Computed values

Co4Al3Si (space group No. 123), at a pressure of 5 GPa | hybrid DFT (HSE06) | net magnetization 0.19 μB per atom
pyrochlore Lu2V2O7 (space group No. 227), spins antiparallel between neighbouring (001) planes | r²SCAN-L | mean atomic volume 11.1 Å³/atom
wurtzite BeO (space group P63mc) | hybrid DFT (HSE06) | calculated Eg 9.62 eV; vs measured: band gap 10.6 eV (wurtzite)
Co2FeAl4 (space group No. 107) | MACE-MPA-0 (machine-learned potential) | bulk modulus B 108 GPa